DFT results

MACE-MPA-0+D3(BJ) (machine-learned potential) gives I-aurous bromide ((001) plane strained biaxially by +3%) a volume of 29.7 Å³/atom. In the lab, unstrained AuBr (I41/amd) shows a volume of 27.85 Å³/atom (diffraction).
DFT-PBEsol predicts that Mn2FeTe3 [R-3c] (at 8 GPa) (remark: doubtful) has a volume of 16.4 Å³/atom.
GFN1-xTB (tight binding) predicts that orthorhombic ordered Sn0.5Si0.5 [Pmma, orthorhombic] has a volume of 26.9 Å³/atom.
DFT-r2SCAN predicts that C15 CaAl2 [Fd-3m] has a volume of 21.3 Å³/atom. Experiment gives it a volume of 21.49 Å³/atom (diffraction).